| Compound | Symmetry | Case | Method | Remark | Result | experiment |
|---|---|---|---|---|---|---|
| NaHSe | P21/m | - | DFT (LDA) | - | electron band mass 0.26 m0 | - |
| rhombohedral RhPt | R3̄m | - | rSCAN | - | V/N 14.5 Å³/atom | - |
| chalcopyrite LiInS2 | I-42d | - | hybrid DFT (HSE06) | - | V/N 22.8 Å³/atom | LiInS2 (Pna21): volume 22.43 Å³/atom (diffraction) |
| rhombohedral Sc₂Ti₃Ir | R3̄m | - | PBEsol+DMFT | - | theoretical band-gap energy 0.00 eV | - |
| trigonal Pd₉Al₂Cd | P3̄m1 | on the lattice of Pd9CdIn2 | HISS | - | electronic density of states near the Fermi level (within about 0.4 eV) 0.534 states/eV per atom | - |
| cubic MgLu₃O | Pm3̄m | - | DFT (r2SCAN) | - | heat of formation -1.24 eV atom⁻¹ | - |
| cubic SrCaAuBi | F4̄3m | - | DFT (PBEsol) | without LO-TO splitting | top zone-centre optical mode 148 cm⁻¹ | - |
| trigonal Zr₃Se₄Te₂ | P3̄m1 | - | DFT (LDA) | - | electronic density of states near the Fermi level (within about 0.2 eV) 0.226 states/eV per atom | - |
| tetragonal Ba₂SbBr | P4/mmm | - | AM05 | - | heat of formation -1.60 eV atom⁻¹ | - |
| tetragonal WAu₂Ag | P4/mmm | - | DFT (PBEsol) | - | minimum optical phonon frequency ω_min at the Γ point (imaginary modes negative) 77.79 cm⁻¹ | - |
| rhombohedral ordered In₀.₅Ga₂.₅BSb₄ | R3m | -3% uniaxial strain along [11-20], other dimensions held | TM | - | theoretical band-gap energy 0.00 eV | - |
| rhombohedral BaCaPdCd | R3m | - | DFT (PBEsol) | without LO-TO splitting | top zone-centre optical mode 200 cm⁻¹ | - |
| monoclinic CdZn₅S₄Te₂ | Cm | - | Stillinger-Weber (force field) | - | V/N 23.6 Å³/atom | - |
| orthorhombic ZrSe₅ | Cmcm | -0.8% uniaxial strain along [001] | PET-OMAD-S+D3(BJ) (machine-learned potential) | - | V/N 23.4 Å³/atom | - |
| orthorhombic KNa₂As | Pmmn | - | HSE03 | doubtful | mh* (harmonic average over directions) 0.275 m0 | - |
| rhombohedral ordered In₀.₃₇₅Ga₀.₆₂₅P₀.₂₅As₀.₇₅ | R3m | at 3 GPa | MACE-MPA-0 (machine-learned potential) | without LO-TO splitting | top zone-centre optical mode 358 cm⁻¹ | - |
| orthorhombic MgY₂O₄ | Cmcm | - | r²SCANh+SOC | - | theoretical band-gap energy 4.69 eV | - |
| orthorhombic Li₂Ag₂TiSe₄ | C222 | - | DD-r²SCANH+SOC | - | theoretical band-gap energy 2.58 eV | - |
| CuAlSe2 | P42/m | - | optPBE-vdW | - | V/N 27.0 Å³/atom | CuAlSe2 (I-42d): volume 21.54 Å³/atom (diffraction) |
| tetragonal ordered Hg₀.₂Zn₀.₈S | I4̄ | - | SevenNet-0 (machine-learned potential) | - | elastic stiffness c44 35.86 GPa; Voigt-Reuss-Hill Poisson ratio ν_VRH 0.324; polycrystalline longitudinal sound velocity 4.535 km/s; transverse elastic wave velocity in the polycrystal 2.315 km/s; Debye temperature ΘD from the average sound velocity 277.9 K | - |
| orthorhombic ScInCdSe₃ | Cmcm | - | AM05 | - | electron band mass 0.63 m0 | - |
| hexagonal BaPtZn | P6₃/mmc | - | DFT (PBEsol) | - | V/N 25.1 Å³/atom | - |
| tetragonal CuAl₂AsSe₂ | I4̄m2 | - | hybrid DFT (HSE06) | - | theoretical minimum direct band gap 1.829 eV | - |
| monoclinic ordered SrLuCuSe₁.₅S₁.₅ | Cm | - | PBEsol+D3(BJ) | - | theoretical band-gap energy 1.07 eV | - |
| rhombohedral Ti₃C | R3̄c | - | DFT (PBEsol) | - | heat of formation -0.47 eV atom⁻¹ | - |
| trigonal KCdSbCl₆ | P312 | -1% biaxial strain in the (0001) plane | DFT (PBEsol) | - | minimum optical phonon frequency ω_min at the Γ point (imaginary modes negative) 31.12 cm⁻¹; direction-averaged optical dielectric constant 3.276; polarization-averaged long-wavelength refractive index 1.810; linear birefringence (e-ray index minus o-ray index) -0.187 | - |
| cubic AlAsO₄ | F4̄3m | - | SCAN | - | electron band mass 0.52 m0 | - |
| cubic MoNiCuAl | F4̄3m | on the lattice of TiNiCuAl | MS2 | - | magnetization M 0.28 μ_B/atom | - |
| tetragonal K₂PI₅ | I4mm | - | hybrid DFT (HSE06) | - | theoretical band-gap energy 2.46 eV | - |
| tetragonal ZrCoNiSi₂ | I4̄m2 | - | MS-PBEl | - | electronic density of states near the Fermi level (within about 0.2 eV) 0.397 states/eV per atom; spin polarization around the Fermi energy 9.21 %; largest local spin magnetic moment μ_spin 0.927 μ_B | - |
| Mg6CdO7 | I4/mmm | - | SevenNet-0 (machine-learned potential) | - | elastic stiffness c44 82.56 GPa; Voigt-Reuss-Hill Poisson ratio ν_VRH 0.282; polycrystalline longitudinal sound velocity 7.707 km/s; transverse elastic wave velocity in the polycrystal 4.244 km/s; Debye temperature ΘD from the average sound velocity 644.7 K | - |
| rhombohedral ordered CdS₀.₂Te₀.₈ | R3m | - | CHGNet 0.3.0 (machine-learned potential) | - | V/N 34.1 Å³/atom | - |